{"formula": "GdAlO3 (gadolinium aluminum oxide)", "sg": "R-3c", "xc": "r²SCAN", "volume [Å^3/atom]": 10, "observed": "GdAlO3 (Pnma): volume = 10.38 Å³/atom (295 K, diffraction)"}